Calculated properties

r2SCAN run on K4Mo3O7(O2)4·2H2O in P-1, no. 2 finished: average Bader volume of K = 19.7 Å^3, average Bader volume of Mo = 9.5 Å^3, average Bader volume of O = 15.9 Å^3, average Bader volume of H = 1.9 Å^3
r²SCAN+rVV10 run on CsReBr4 in Pbca, no. 61 finished: K0 = 12 GPa
r2SCAN run on NaRaScSi2O7 in P21/m, no. 11 finished: hole effective mass along b = 2.1 m_e, mh at 19° to [100] = 2.6 m_e, mh at 19° to the (001) plane normal = 4.3 m_e
r2SCAN run on CaSbF5 in C2/c, no. 15 finished: CBM effective mass = 1.60 m_e
r²SCAN+rVV10 run on La6Ge3Se14 in P3 finished: electron effective mass for density of states calculations = 2.3 m_e, electron effective density of states (Nc) at 300 K = 8.6e+19 cm^-3, energy difference between the first and second conduction bands = 0.15 eV, hole effective mass mp* = 2.0 m_e, hole DOS effective mass = 3.0 m_e, effective density of states at the valence band edge at 300 K = 1.3e+20 cm^-3
r2SCAN run on Pd7InP2Te2 in I4/mmm, no. 139 finished: spectral extent of optical hyperbolicity = 0.30 eV, mean imaginary part of the interband dielectric function from 800 to 2500 nm = 40
r²SCAN+rVV10 run on K3BiTe3 in P213, no. 198 finished: average Bader charge of K = 0.79 e, average Bader charge of Bi = 0.61 e, average Bader charge of Te = -0.99 e
r2SCAN run on Sc4Ru3Rh in I4/mmm, no. 139 finished: nearest-neighbour Sc–Ru distance = 2.76 Å, nearest-neighbour Sc–Rh distance = 2.78 Å
r2SCAN run on VIr5Al4 in P4/mmm, no. 123, 193Ir Mössbauer spectrum finished: average isomer shift relative to Ir metal = -0.07 mm/s
r²SCAN+U run on trirutile-type LiFe2F6 finished: mean atomic volume = 11 Å^3/atom; vs expt.: LiFe2F6 (P42nm): volume = 11.34 Å³/atom (diffraction)
r2SCAN run on Ca2CuAu3Zn4 in P-4m2, no. 115 finished: (ρλ)_max (worst transport axis) = 20.6 ×10⁻¹⁶ Ω m²
r2SCAN run on Y8GeSe4S3 in R-3m finished: real part of the relative permittivity at 633 nm = -1.5, optical dielectric constant (imaginary part, 633 nm) = 3.5
r2SCAN run on Mn3B4 in Immm, no. 71 finished: average Bader charge of Mn = 0.81 e, average Bader charge of B = -0.61 e
r2SCAN run on Rb2Al2P2O in C2/m finished: CBM effective mass = 0.41 m_e
r2SCAN run on Mn2CrGe in Fm-3m, no. 225 finished: mean atomic volume = 15 Å^3/atom
r²SCAN shifted to the HSE06 gap + SOC run on CsBiMgBr6 in P312, no. 149 finished: direct absorption onset at α = 1 μm⁻¹ = 3.26 eV, computed E_onset − Eg = 0.03 eV, direct absorption onset at α = 10 μm⁻¹ = 3.32 eV, direct-transition absorption coefficient α(589 nm) = 0.00 per μm, ideal solar cell efficiency for a 0.5 μm thick absorber with direct absorption only = 2.5 %